First-principles data

[HSE06 hybrid DFT] B2Pd3 (space group #167): mean atomic volume = 11.9 Å³ per atom
[DFT (PBEsol)] Ba2SrSb2 (space group P-3m1), (10-11) surface, 12.3 Å film: ionization potential (IP) = 2.75 eV
[r2SCAN+SOC] Cu2SiTe3 (space group #8), neutral Cu_Si defect, 30 atoms per supercell, pure elements as reference (remark: doubtful: it includes the strain energy of another functional's geometry): E_form = -0.18 eV
[HSE06 hybrid DFT] Au3C6KN6Ni (space group #149): cell length a = 7.168 Å, c-axis lattice parameter = 7.455 Å [experiment: a = 6.753, c = 7.752 Å (100 K, X-ray diffraction)]
[HSE06 hybrid DFT] Ca2MoN3 (space group #2), S_N defect (site 2 of 3), on 1 of 18 sublattice sites: computed HOMO-LUMO gap = 0.000 eV
[DFT (PBEsol)] ordered MoAs0.75P0.25 (space group #6): D(E) averaged from about 0.4 eV below to about 0.4 eV above EF = 0.631 states/eV per atom
[MACE-MPA-0 (machine-learned potential)] Cr4SnSe8 (space group R-3m), neutral Se vacancy (site 2 of 2), 26-atom cell, from the pure elements (remark: doubtful: the cells may differ in a second way, such as a distortion that only some of them made, so their differences needn't come from the stated change): E_form = 1.73 eV
[DFT (PBEsol)] Al2VO5 (space group Cmcm), (001) surface, 4.8 Å film: work function Φ = 3.70 eV
[r2SCAN meta-GGA] C6NbTa4Ti (space group #156): D(E) averaged from about 0.4 eV below to about 0.4 eV above EF = 0.311 states/eV per atom
[r2SCAN meta-GGA] Fe2Ga3 (space group #164), (0001) surface, 4.9 Å thick film: computed Eg = 0.00 eV
[r2SCAN meta-GGA] Ga2HfZn2 (space group #63), (110) surface, 7.6 Å thick film: mean nearest-neighbor separation = 2.619 Å, extent of the slab's atomic coordinates along the surface normal = 6.867 Å, shortest interatomic distance = 2.491 Å
[MACE-MPA-0+D3(BJ) (machine-learned potential)] KO3Zr (space group #12): Hill-averaged shear modulus GH = 39.94 GPa, Young's modulus E in the Hill approximation = 105.5 GPa, highest zone-center phonon frequency of the computed cell = 968.0 cm^-1, Hill-averaged Poisson ratio = 0.321, polycrystalline P-wave velocity = 6.161 km/s, speed of sound (shear waves, polycrystal) = 3.164 km/s
[OFR2] AgAu2Ca3In3 (space group #157), neutral V_Au defect, 27 atoms per supercell, pure elements as reference (remark: doubtful: it includes the strain energy of another functional's geometry): E_form = 1.63 eV
[rMS-RPBEl] TaMoS3Te (space group P2/m), In substituting for Mo, 1 in 4 (remark: doubtful: it includes the strain energy of another functional's geometry): substitution energy E_sub = 3.28 eV
[r2SCAN+SOC] C3Ti3V (space group #63), Ta_Ti defect (site 2 of 2), on 1 of 12 sublattice sites: D(E) averaged from about 0.4 eV below to about 0.4 eV above EF = 0.407 states/eV per atom
[SevenNet-0 (machine-learned potential)] Zr3GeO8 (space group I-42m), Cu substituting for Zr (4-fold site), 1 in 12: substitution energy E_sub = 10.91 eV
[HSE06 hybrid DFT] L12 TaIr3 (space group Pm-3m), (311) surface, 7.0 Å film (remark: doubtful: it includes the strain energy of another functional's geometry): surface formation energy = 3.82 J/m2
[DFT-LDA] NiCu2 (space group P-3m1), (10-11) surface, 10.2 Å film (remark: doubtful: it includes the strain energy of another functional's geometry): surface formation energy = 2.08 J/m2
[r2SCAN meta-GGA] Au4Cu3 (space group #139): D(E) averaged from about 0.2 eV below to about 0.2 eV above EF = 0.280 states/eV per atom
[DFT (PBEsol)] PSe3Sr (space group #14), Te_Se defect (site 2 of 3), on 1 of 24 sublattice sites: substitution energy E_sub = 0.58 eV
[r2SCAN+SOC] CdHRb2Sb (space group #11), (010) surface, 4.7 Å thick film: ionization potential (IP) = 2.61 eV
[DFT-LDA] In2PtY6 (space group #189): D(E) averaged from about 0.4 eV below to about 0.4 eV above EF = 1.385 states/eV per atom
[WC] Ag3Sn (space group #194): E_form = -0.04 eV per atom [experiment: Ag3Sn (Pmmn): formation enthalpy = -16.8 kJ/mol (298 K)]
[PET-OMat-S (machine-learned potential)] AuCuPt4 (space group #123), (101) surface, 10.7 Å thick film: surface formation energy = 1.52 J/m2